DFT results

Formula & Space group & Case & Method & Remark & Computed band gap [eV] & lab value \\
\hline
CdSbTe$_{3}$ & C2/m & - & revPBE+D3(BJ) & - & 0.00 & - \\
ZnPbTe$_{2}$ & Pmn2$_{1}$ & - & HSE06@PBE & - & 0.91 & - \\
W$_{4}$S$_{5}$Te$_{3}$ & Cm & - & PBE0+D3(BJ)-ATM & - & 1.76 & - \\
BAlAsBi & R3m & - & DFT-PBEsol & - & 0.26 & - \\
Al$_{3}$InAs$_{4}$ & Amm2 & - & GW (G₀W₀@PBE) & - & 1.76 & - \\
rock salt indium mononitride & Fm$\bar{3}$m & cell parameters taken from ScN & PBE+SOC & - & 0.66 & unstrained InN (wurtzite, P63mc): band gap = 0.69 eV (0 K) \\
2H-MoTe2 & P63/mmc & +2% uniaxial strain along [11-20] & r2SCAN+rVV10 & - & 0.82 & unstrained MoTe2 (2H hexagonal, P63/mmc): band gap = 0.83 eV \\
SnRuSr$_{2}$O$_{6}$ & I4/m & +3% [110] uniaxial strain & DFT-PBEsol & - & 0.00 & - \\
lithium metatantalate & Cmcm & - & DFT-PBE & - & 3.66 & LiTaO3 (R3c): band gap = 4.71 eV (UV absorption edge) \\
Cd2SeTe & R3m & on the lattice of Hg2SeTe & DFT-PBE & doubtful: the gap is so narrow that the bands may be crossed or inverted & 0.14 & - \\
RuCr$_{2}$NbCN & Pm & under biaxial strain of +2% in the (001) plane & DFT-PBE & - & 0.00 & - \\
Pb2Hg3S5 & I-4m2 & -3% biaxial strain in the (001) plane & DFT-PBE & - & 0.57 & - \\